Computed values

Formula	Space group	System	Theory	Remark	Result	observed
AuNO3	R3c	on the lattice of AgNO3	DFT-HSE06	doubtful: a control may not isolate what it is meant to, or may not be quite as described	theoretical band gap 2.2 eV	-
CsKH2I4	I422	-	r2SCANh	-	theoretical minimum direct energy gap 4.900 eV	-
Be1 Mg3 O4	No. 121	-	MACE-MPA-0 (machine-learned potential)	-	minimum optical phonon frequency ω_min at the Γ point (imaginary modes negative) 267.3 cm^-1	-
S1 Sc2 Te2	No. 15	-	DFT-PBEsol	-	electronic DOS in a window of about ±0.4 eV centered on the Fermi energy 0.139 states/eV per atom; highest phonon frequency at q = 0 for the cell used in the calculation 288.7 cm^-1; mixing energy relative to Sc2S3 and Sc2Te3 in the C2/c structure 51.34 meV atom⁻¹	-
In3As2Sb	P3m1	-	DFT-r2SCAN	without LO-TO splitting	highest-frequency Γ mode without LO–TO splitting 212 cm^-1	-
Ni1 O1	No. 166	uniaxial strain ∥ [11-20]: -2.25%	PBEsol+DMFT	-	largest screened d-shell local moment in the paramagnetic phase 1.876 μ_B; largest instantaneous d-electron local moment 1.907 μ_B	-
As1 Hf1 P1 Zr1	No. 187	-	DFT-r2SCAN	-	electronic DOS in a window of about ±0.2 eV centered on the Fermi energy 0.260 states/eV per atom	-
Si2 Ta3 W1	No. 42	-	WC	-	theoretical band gap 0.0 eV	-
HfMoNi2Ge4	P4mm	-	DFT-HSE06	doubtful: the cells may be in different spin or electronic states, so their differences needn't come from the stated change	electronic DOS in a window of about ±0.2 eV centered on the Fermi energy 0.277 states/eV per atom	-
Ir1 Mg1 Ni1 Sc1	No. 216	-	mBEEF	-	theoretical band gap 0.0 eV	-
HfTiTaPd	P4mm	-	DFT-PBEsol	-	intrinsic resistivity at 300 K 26 μΩ-cm	-
Pd2Te2I3Br	Pm	-	GAM	doubtful: it includes the strain energy of another functional's geometry	mixing energy relative to PdTeI2 and PdTeBr2 in the P21/m structure 0.437 meV atom⁻¹	-
Br4 K2 Te1	No. 139	-	PET-MAD-S 1.6 (machine-learned potential)	-	minimum optical phonon frequency ω_min at the Γ point (imaginary modes negative) 38.81 cm^-1	-
Pb4SSe2Te	R3m	at 2 GPa	DFT-PBEsol	without LO-TO splitting	highest-frequency Γ mode without LO–TO splitting 204 cm^-1	-
Cu1 Ir1	No. 166	-	DFT-PBEsol	-	bulk modulus B 273 GPa	-
Cu1 Ti2	No. 139	-	DFT-r2SCAN	-	electronic DOS in a window of about ±0.2 eV centered on the Fermi energy 0.469 states/eV per atom; mean carrier speed at the Fermi energy 3.609 10⁵ m/s; directionally averaged bare plasma frequency 3.541 eV; basal-plane Drude plasma energy ħω_p 3.680 eV; ħω_p,c 3.246 eV; direction-averaged ρλ 16.87 10⁻¹⁶ Ω m²	-
Fe2 O1 Te3 Zn2	No. 21	-	optB86b-vdW	doubtful: it includes the strain energy of another functional's geometry	enthalpy of formation -0.2 eV per atom	-
Al2 As1 P1	No. 115	uniaxial strain ∥ [001]: -1.2%	DFT-r2SCAN	-	V/N 22 Å³ per atom	-
Hf3 Se2	No. 139	-	HSE06+D3(BJ)	without LO-TO splitting	highest-frequency Γ mode without LO–TO splitting 216 cm^-1	-
O4 Sc2 Sr1	No. 40	under biaxial strain of +1% in the (010) plane, other dimensions fixed	DFT-HSE06	-	theoretical band gap 4.9 eV	-
Ga4 Mg1 P4 S1	No. 160	-	DFT-r2SCAN	doubtful	conduction-band effective mass 0.20 mₑ	-
Ag2CdGeSe4	I-4	-	MS-PBEl	-	V/N 27 Å³ per atom	-
As7 Ga8 P1	No. 160	-	DFT-r2SCAN	-	V/N 22 Å³ per atom	-
Pb2 S2 Se3 Zn3	No. 160	-	DFT-r2SCAN	-	harmonic mean of the directional hole effective masses 0.421 mₑ	-
SnPtS3Se	P3m1	-	DFT-r2SCAN	-	theoretical band gap 0.7 eV	-
Ba1 Se3	No. 113	-	DFT-r2SCAN	-	length of lattice vector a 7.357 Å; lattice parameter c 4.282 Å; ρ 5.362 g/cm³; mean nearest-neighbour (NN) spacing 2.630 Å; shortest Ba nearest-neighbour distance 3.377 Å; maximum first-shell Ba–neighbour separation r_max 4.282 Å	a = 7.28, c = 4.25 Å (BaS3 type, X-ray powder diffraction), density = 5.52 g/cm³ (BaS3 type, X-ray powder diffraction)
Mg3 O2 S2 Zn1	No. 5	-	DFT (LDA)	doubtful: it includes the strain energy of another functional's geometry	enthalpy of formation -1.9 eV per atom	-
In3GaN2As2	Cm	-0.5% biaxial strain in the (010) plane	DFT-r2SCAN	-	length of lattice vector a 12.32 Å; lattice constant b 3.863 Å; lattice parameter c 6.709 Å; ρ 6.236 g/cm³; mean nearest-neighbour (NN) spacing 2.194 Å; shortest N nearest-neighbour distance 1.981 Å	-
Ba1 S3 Y2	No. 164	-	DFT-HSE06	doubtful: it includes the strain energy of another functional's geometry	enthalpy of formation -2.2 eV per atom	-
IrRhIn2	P4/mmm	-	SevenNet-0 (machine-learned potential)	-	bulk modulus B 168 GPa	-
alpha-Li2O	-	uniaxial strain ∥ [001]: +1.5%	DFT-r2SCAN	-	V/N 8 Å³ per atom	unstrained Li2O (Fm-3m): volume = 8.22 Å³/atom (diffraction)
NiAs-type PdTe	-	under biaxial strain of -2.4% in the (10-10) plane	DFT-r2SCAN	-	V/N 21 Å³ per atom	unstrained PdTe (P63/mmc): volume = 21.17 Å³/atom (diffraction)